Computed values

Q: What does r2SCAN+rVV10 give for Ba₄SiP₄ (#218)?
A: The ΔEf is -1.21 eV per atom.

Q: What does DFT-HSE06 give for SrCuScTe₃ (#63)?
A: The ΔEf is -1.32 eV per atom.

Task: estimate the DFT-r2SCAN result for Au₂HfIn (#225).
Answer: ΔEf -0.44 eV per atom

Q: What does DFT-HSE06 give for Mg₂ZnTe₂S (#36)?
A: The ΔEf is -1.02 eV per atom.

Task: estimate the DFT-r2SCAN result for MgCoNi (#74).
Answer: ΔEf -0.07 eV per atom

Q: What does r2SCAN+rVV10 give for ZrCo₃Si₂ (#12)?
A: The ΔEf is -0.61 eV per atom.

Q: What does DFT-r2SCAN give for La3Si4 (Immm)?
A: The ΔEf is -0.78 eV per atom.

Q: What does DFT-r2SCAN give for Hf2VAl3 (R-3m)?
A: The ΔEf is -0.49 eV per atom.

Task: estimate the DFT-r2SCAN result for vanadium dioxide(B).
Answer: ΔEf -2.64 eV per atom
As measured, V2O4 (P21/c) has a formation enthalpy of -342 kcal/mol, or -2.47 eV/atom (298 K).

Q: What does rev-vdW-DF2 give for Nd2Cu2Hg (P4/mbm)?
A: The ΔEf is -0.33 eV per atom.

Q: What does DFT-r2SCAN give for Co₃Pt₈ (#12)?
A: The ΔEf is -0.11 eV per atom.

Q: What does DFT-r2SCAN give for Na₂HgGeTe₄ (#82)?
A: The ΔEf is -0.50 eV per atom.

Q: What does r2SCAN+rVV10 give for SbTe (P-3m1)?
A: The ΔEf is -0.11 eV per atom.

Task: estimate the HSEsol result for α-vanadium(V) oxide (#59).
Answer: ΔEf -2.39 eV per atom
In experiments on it, the formation enthalpy is -380.6 kcal/mol (298 K).

Task: estimate the DFT-r2SCAN result for Ca₃Ac₂Ge₄ (#14).
Answer: ΔEf -0.87 eV per atom

Task: estimate the r2SCAN+U result for BaCo₃(P₂O₇)₂ (#14).
Answer: ΔEf -2.40 eV per atom

Task: estimate the r2SCAN+rVV10 result for PrY₃S₆ (#11).
Answer: ΔEf -2.44 eV per atom

Task: estimate the DFT-r2SCAN result for TaVGeC (P-3m1).
Answer: ΔEf -0.51 eV per atom

Q: What does DFT-r2SCAN give for CuRuO4 (Cmmm)?
A: The ΔEf is -0.86 eV per atom.

Q: What does DFT-r2SCAN give for α-tungsten monoboride?
A: The ΔEf is -0.38 eV per atom.
Experimentally, it has a formation enthalpy of -71.1 kJ/mol, or -0.368 eV/atom (tetragonal, 298 K).

Q: What does DFT-r2SCAN give for CePdHg (#189)?
A: The ΔEf is -0.72 eV per atom.

Q: What does DFT-r2SCAN give for YAlS₃ (#40)?
A: The ΔEf is -1.80 eV per atom.

Task: estimate the DFT-r2SCAN result for Ti6Rh7Ga16 (Fm-3m).
Answer: ΔEf -0.60 eV per atom

Q: What does DFT-r2SCAN give for La₂N₂S (#15)?
A: The ΔEf is -1.79 eV per atom.

Task: estimate the DFT-r2SCAN result for Cu₃Mg₂AsO₆ (#167).
Answer: ΔEf -1.65 eV per atom

Q: What does HSE06+D3 give for CdInPS (R3m)?
A: The ΔEf is -0.51 eV per atom.

Task: estimate the r2SCAN+D4 result for orthorhombic ZnSiN2 (Pna21).
Answer: ΔEf -1.03 eV per atom

Task: estimate the r2SCAN+rVV10 result for LiGaPo₂ (#122).
Answer: ΔEf -0.48 eV per atom

Q: What does DFT-r2SCAN give for CsCl-type ScAg?
A: The ΔEf is -0.27 eV per atom.
In experiments on it, the formation enthalpy is -52.5 kJ/mol.

Q: What does DFT-r2SCAN give for Ca2Au6Ge3 (R-3c)?
A: The ΔEf is -0.41 eV per atom.

Q: What does rev-vdW-DF2 give for TaAl₅ (#129)?
A: The ΔEf is -0.17 eV per atom.

Q: What does r2SCAN+U give for spinel MnRh₂O₄?
A: The ΔEf is -1.33 eV per atom.